Computed values

Task: estimate the DFT (LDA) result for rock-salt ScAs (space group Fm3̄m, no. 225) (ε_biax = -1% in the (001) plane).
Answer: lowest optical phonon at the zone centre (negative if imaginary) 253.9 cm⁻¹

Task: estimate the DFT (PBE) result for RuLaBa₂O₆ (space group R3̄, no. 148).
Answer: largest spin moment on one atom 1.992 μB
In the lab, RuLaBa2O6 (P-1) shows an ordered moment of 1.96 μB (powder, for Ru, neutron diffraction).

Q: What does SevenNet-l3i5 (machine-learned potential) give for AlGaO₃ (space group Cm, no. 8) (ε_biax = -0.75% in the (001) plane)?
A: The energy relative to the unstrained cell is 1.242 meV/atom and the mean in-plane stress, positive in tension is -2.583 GPa.

Task: estimate the revPBE+D3(BJ) result for CsSrBr3 (space group P1).
Answer: mean electron mass 0.38 electron masses

Task: estimate the DFT (PBEsol) result for Al₄Ni₃Pt (space group R3, no. 146).
Answer: shear modulus (Hill average) 84.98 GPa, Young's modulus (Hill average) 219.6 GPa, elastic constant C11 278.4 GPa, elastic constant C12 114.9 GPa, elastic constant C13 129.8 GPa and elastic constant C33 275.4 GPa

Q: What does r2SCAN+rVV10 give for GeSiCSn (space group P3m1, no. 156) (at 3 gigapascals)?
A: The density of states within about 0.2 eV of the Fermi level is 0.168 states/eV per atom.

Task: estimate the DFT (PBEsol) result for Ga₄ZnMgO₈ (space group F4̄3m, no. 216) (same cell size and shape as MgZnAl₄O₈).
Answer: computed smallest direct gap 3.615 eV
Measurements on unstrained Ga4ZnMgO8 (alloy, Fd-3m) find a band gap of 4.75 eV (optical absorption).

Task: estimate the HSE06@PBE result for ZnPbGeSe₄ (space group I4̄, no. 82) (same cell size and shape as PbZnSiSe₄).
Answer: computed band gap 1.1 eV